Simulation summary

We ran r2SCAN meta-GGA on Co3NiSn2 [P21/m, No. 11] and found that its average volume per atom is 14.4 Å³ per atom.
When Ba2WP3 [P-1, No. 2] is calculated with r2SCAN meta-GGA, the average volume per atom is 29.3 Å³ per atom.
We ran r2SCAN+rVV10 on ZrWS5 [P21/m, No. 11] and found that its average volume per atom is 20.6 Å³ per atom.
We ran r2SCAN meta-GGA on Mn2Co3 [R-3m] and found that its average volume per atom is 12.0 Å³ per atom.
We ran r2SCAN meta-GGA on In4AlN5 [Pna21, No. 33] and found that its average volume per atom is 14.4 Å³ per atom.
We ran r2SCAN meta-GGA on K2Zn7Po4 [P-1, No. 2] (NSP calculation) and found that its average volume per atom is 29.5 Å³ per atom.
When SrB2TeO6 [P-1, No. 2] (NSP calculation) is calculated with r2SCAN meta-GGA, the average volume per atom is 13.6 Å³ per atom.
We ran r2SCAN meta-GGA on LaCo2Al [Pmmn, No. 59] and found that its average volume per atom is 19.8 Å³ per atom.
When Lu2Cr7N9 [R-3, No. 148] is calculated with HSE06 hybrid DFT, the average volume per atom is 9.8 Å³ per atom.
When wolframite-type scandium niobate is calculated with r2SCAN meta-GGA, the average volume per atom is 11.6 Å³ per atom.
We ran r2SCAN+rVV10 on Zn2TiTe4 [Pnnm, No. 58] and found that its average volume per atom is 27.5 Å³ per atom.
We ran r2SCAN meta-GGA on Ta3AgSi [P4bm, No. 100] and found that its average volume per atom is 16.9 Å³ per atom.
When Ti3VO8 [C222] is calculated with r2SCAN+U, the average volume per atom is 11.5 Å³ per atom.
We ran r2SCAN meta-GGA on Ga2N [R-3m, No. 166] and found that its average volume per atom is 14.2 Å³ per atom.
We ran r2SCAN+rVV10 on cadmium germanium nitride [Pna21, No. 33] and found that its average volume per atom is 13.0 Å³ per atom.
When Fe6PdCuAl8 [P4/mmm, No. 123] is calculated with r2SCAN meta-GGA, the average volume per atom is 12.7 Å³ per atom.
We ran r2SCAN+rVV10 on ZnBe2S3 [Cmc21, No. 36] and found that its average volume per atom is 15.8 Å³ per atom.
When MgIn2Sn2Sb2 [R-3m] is calculated with r2SCAN meta-GGA, the average volume per atom is 31.7 Å³ per atom.
When KLiS [P4/nmm, No. 129] is calculated with r2SCAN+rVV10, the average volume per atom is 21.2 Å³ per atom.
When AlZr2Se6 [C2/m, No. 12] is calculated with r2SCAN+rVV10, the average volume per atom is 26.0 Å³ per atom.
When CrIr2O7 [P21, No. 4] is calculated with r2SCAN+rVV10, the average volume per atom is 12.9 Å³ per atom.
We ran r2SCAN meta-GGA on rock salt vanadium carbide [Fm-3m, No. 225] (NSP calculation) and found that its average volume per atom is 8.9 Å³ per atom. Measurements on VC (Fm-3m) find a volume of 9.14 Å³/atom (diffraction).
We ran r2SCAN+U on Cu4Mn3FeIn8O20 [Pm] and found that its average volume per atom is 12.7 Å³ per atom.
We ran r2SCAN+rVV10 on Cu2HgRuSe4 [P21, No. 4] and found that its average volume per atom is 19.6 Å³ per atom.
We ran r2SCAN meta-GGA on Pa2ZnSi2 [P4/mbm, No. 127] and found that its average volume per atom is 19.6 Å³ per atom.
We ran r2SCAN meta-GGA on Sc5C3As [Cmcm, No. 63] and found that its average volume per atom is 15.5 Å³ per atom.
When Fe2AuAs [P4/mmm, No. 123] is calculated with r2SCAN+rVV10, the average volume per atom is 14.6 Å³ per atom.
We ran r2SCAN+rVV10 on NbIrTe4 [Pmn21] (no spin) and found that its average volume per atom is 26.6 Å³ per atom.
We ran r2SCAN meta-GGA on Ba2SrCu3O7 [Pmmm, No. 47] and found that its average volume per atom is 13.6 Å³ per atom.
When ZrSiSe4 [Cmc21, No. 36] is calculated with r2SCAN+rVV10, the average volume per atom is 23.9 Å³ per atom.
When Ta2VNi6Ga3 [Immm, No. 71] is calculated with r2SCAN meta-GGA, the average volume per atom is 12.6 Å³ per atom.
When NpPd2Sb [Fm-3m, No. 225] is calculated with r2SCAN+rVV10, the average volume per atom is 19.9 Å³ per atom.